When undoped SrHfO3 (cubic perovskite, Pm-3m) is measured, the band gap is 6.1 eV. When a vanadium dopant on a Hf site in tetragonal strontium hafnate (space group I4/mcm, tetragonal) (1/8 substitution) is calculated with PBEsol+U, the calculated largest eigenvalue gap in the neighborhood of the Fermi level is 1.444 eV and the calculated energy of the lowest unoccupied state relative to the highest occupied state is 0.000 eV. When ordered W<sub>0.5</sub>Mo<sub>0.5</sub>Si<sub>2</sub>(110) surface (space group P4/mmm, tetragonal) (9.0 Å thick film) is calculated with PBE (remark: doubtful: it includes the strain energy of another functional's geometry), the surface energy per unit area is 2.22 J m⁻². When a neutral vacancy on the Ge sublattice (VGe) (next to 4 Sn) in SnGeSi (space group P3m1, trigonal) (simulation box of 24 atoms) is calculated with r2SCAN, the mean outward displacement of first-shell atoms from the defect site is -0.245 angstrom and the greatest distance moved by any host atom is 0.413 angstrom. When MoN (phase not stated) is measured, the work function is 5.33 eV (capacitor top electrode material). We ran PBE on the (10-10) face of MoN (molybdenum mononitride) (space group P6<sub>3</sub>/mmc, hexagonal) (9.9 Å thick film) and found that its work function φ is 4.78 eV. We ran PBEsol on ordered Ga<sub>0.5</sub>Al<sub>0.5</sub> (space group C2/m, monoclinic) and found that its a-axis length is 9.669 angstrom, its b lattice parameter is 2.932 angstrom and its c-axis lattice parameter is 4.821 angstrom. When ordered In<sub>0.2</sub>Ga<sub>0.4</sub>Al<sub>0.4</sub>Sb (space group R3m, rhombohedral) is calculated with PBE, the cell volume per atom is 31.4 Å³/atom. We ran r2SCAN+rVV10+SOC on MgZn<sub>5</sub>S<sub>3</sub>Te<sub>3</sub> (space group P31m, trigonal) (remark: doubtful: it includes the strain energy of another functional's geometry) and found that its enthalpy of mixing ΔH<sub>mix</sub> from the P3m1 end members Mg<sub>2</sub>STe and Zn<sub>2</sub>STe is 37.78 meV/atom. We ran r2SCAN+D3(BJ) on a 2D form of In<sub>6</sub>Se<sub>5</sub>S (space group Cm, monoclinic) (1-layer) (remark: doubtful) and found that its m<sub>h</sub>* (harmonic average over directions) is 5.962 mₑ. We ran PBE on TaNbP2 (space group Pc) (remark: doubtful: it includes the strain energy of another functional's geometry) and found that its heat of formation is -1.01 eV atom⁻¹. We ran r2SCAN on a sheet of PbICl (remark: doubtful) and found that its VBM depth below vacuum is 6.95 eV. When Zr substituting for Sr in CaCu5-type SrCu5 (space group P6/mmm) (16.7% Zr) is calculated with LDA, the N(E) within ~0.4 eV of E<sub>F</sub> is 0.465 states/eV per atom. We ran PBE+D3(BJ) on HfZrSe2Te2 (space group P2/m) and found that its heat of formation is -1.08 eV atom⁻¹. When a neutral Te antisite on the Sb site (TeSb) in Sb<sub>2</sub>Te<sub>3</sub> (antimony telluride) (space group R-3m, rhombohedral) (35-atom simulation cell, -1% equibiaxial strain parallel to (0001)) is calculated with PBE+D3(BJ) (remark: doubtful), the cell spin magnetic moment is 0.047 μB and the maximum local spin moment is 0.005 μB. We ran PBEsol on Na<sub>3</sub>PSe<sub>4</sub> (sodium tetraselenophosphate) (space group P-42<sub>1</sub>c, tetragonal) (remark: doubtful) and found that its average high-frequency dielectric constant is 5.500. When ordered BiSbSe<sub>0.5</sub>Te<sub>2.5</sub> (space group Cm, monoclinic) is calculated with r2SCAN+rVV10+SOC (remark: doubtful: it includes the strain energy of another functional's geometry), the heat of formation is -0.18 eV atom⁻¹. When tantalum niobium vanadium nitride (Ta<sub>2</sub>NbV<sub>3</sub>N<sub>6</sub>) (space group P-6, hexagonal) is calculated with PBEsol, the N(E) within ~0.4 eV of E<sub>F</sub> is 0.241 states/eV per atom and the enthalpy of mixing ΔH<sub>mix</sub> from the P-6 end members TaVN<sub>2</sub> and NbVN<sub>2</sub> is 0.265 meV/atom. We ran PBEsol+D3 on the (100) surface of Mg2SnO4 (space group Pbam) (13.0 Å film) and found that its conduction band minimum below the vacuum level is 4.81 eV. We ran PBE on ordered Sn<sub>0.2</sub>Ge<sub>0.8</sub>(100) surface (space group C2/m, monoclinic) (slab thickness 18.2 Å, H-passivated) and found that its conduction band minimum below the vacuum level is 4.32 eV. When a N dopant on a C site (NC) in Sn<sub>2</sub>CGe (space group P-4m2, tetragonal) (dopant: N, 25%) is calculated with PBEsol, the N(E) within ~0.4 eV of E<sub>F</sub> is 0.245 states/eV per atom. When the (110) surface of CrCo (space group P4/mmm) (5.2 Å film) is calculated with PBEsol (remark: doubtful), the surface energy per unit area is 3.68 J m⁻². We ran PBEsol on T′-lanthanum cuprate(100) surface (6.0 Å thick film) and found that its calculated band-gap energy is 0.00 eV. When the (100) face of Co<sub>2</sub>Cu intermetallic (space group I4/mmm, tetragonal) (6.4 Å thick film) is calculated with PBE, the surface energy per unit area is 2.12 J m⁻². Experiment gives unstrained BN (hexagonal (α-BN), P63/mmc) a band gap of 6.0 eV (approximate). We ran HSE06 on BN (boron nitride) (space group I-4m2, tetragonal) ((001) biaxial strain, ε<sub>∥</sub> = -2%) and found that its calculated largest eigenvalue gap in the neighborhood of the Fermi level is 5.562 eV and its calculated energy of the lowest unoccupied state relative to the highest occupied state is 5.562 eV. We ran PBEsol on the (100) face of copper titanium germanide (CuTiGe) (space group Cmcm, orthorhombic) (3.8 Å thick film) (remark: doubtful: it includes the strain energy of another functional's geometry) and found that its surface energy per unit area is 1.93 J m⁻². We ran r2SCAN on rock-salt TaC (space group Fm-3m) (remark: doubtful) and found that its N(E) within ~0.4 eV of E<sub>F</sub> is 0.290 states/eV per atom. When the (10-10) face of PtCuSn<sub>2</sub> intermetallic (space group P-3m1, trigonal) (7.1 Å thick film) is calculated with LDA, the work function φ is 4.47 eV. When the (100) face of Li<sub>2</sub>AgCd intermetallic (space group F-43m, cubic) (9.2 Å thick film) is calculated with PBE+D3, the work function φ is 3.76 eV. When B1 indium nitride(001) surface (7.0 Å thick film) is calculated with PW91, the N(E) within ~0.2 eV of E<sub>F</sub> is 0.181 states/eV per atom. We ran PBE0@PBE on ordered W<sub>0.5</sub>Mo<sub>0.5</sub>O<sub>3</sub> (space group Pmc2<sub>1</sub>, orthorhombic) and found that its calculated band-gap energy is 3.63 eV. We ran LDA on orthorhombic platinum silicide (space group Pnma, orthorhombic) and found that its N(E) within ~0.2 eV of E<sub>F</sub> is 0.231 states/eV per atom. In experiments on SrTe (Fm-3m), the electron affinity is 2.4 eV (temperature dependence of conductivity and thermionic emission). We ran PBE on B1 strontium telluride(001) surface (13.4 Å thick film) and found that its conduction band minimum below the vacuum level is 2.65 eV. When the (010) surface of Ta3CN2 (space group Amm2) (4.5 Å film) is calculated with WC, the work function φ is 4.34 eV.